* Cu2ClF3 [No. 36]: HSE06+D3 largest atomic magnetic moment 0.77 μB, Js 0.00 T, min(E_non-FM) − EFM -8 meV per magnetic atom
* Ba4Mn4VO28P7 [No. 1]: r²SCAN+U (remark: the magnetic order is undecided) largest atomic magnetic moment 4.20 μB, Js 0.00 T, min(E_non-FM) − EFM -2 meV per magnetic atom
* Nb2SiS6 [No. 164]: r²SCAN+rVV10 largest atomic magnetic moment 0.42 μB, Js 0.00 T, min(E_non-FM) − EFM -14 meV per magnetic atom
* GdZn15GaGe15As24P8 [P1]: r2SCAN meta-GGA (remark: the magnetic order is undecided) largest atomic magnetic moment 6.98 μB, Js 0.06 T, min(E_non-FM) − EFM 0.0 meV per magnetic atom
* Co3NiIr2 [P-62m]: r2SCAN meta-GGA largest atomic magnetic moment 2.09 μB, Js 1.19 T, absolute spin polarisation at the Fermi level 22 %, min(E_non-FM) − EFM 101 meV per magnetic atom
* hexagonal close-packed nickel: OFR2 largest atomic magnetic moment 0.69 μB, Js 0.72 T, absolute spin polarisation at the Fermi level 84 %, min(E_non-FM) − EFM 36 meV per magnetic atom; vs observed: Ni (Fm-3m): ordered moment 0.62 μB (for Ni, neutron scattering), saturation magnetisation 0.609 T (300 K)
* YNi3 [P-4m2]: r2SCAN meta-GGA largest atomic magnetic moment 0.61 μB, Js 0.13 T, absolute spin polarisation at the Fermi level 43 %, min(E_non-FM) − EFM 49 meV per magnetic atom; vs observed: YNi3 (R-3m): ordered moment 0.057 μB (for Ni, neutron diffraction), saturation moment per atom 0.03 μB (magnetic measurement)
* dicobalt trioxide (Co2O3) [No. 141]: r²SCAN+U largest atomic magnetic moment 2.43 μB, Js 0.00 T, min(E_non-FM) − EFM -4 meV per magnetic atom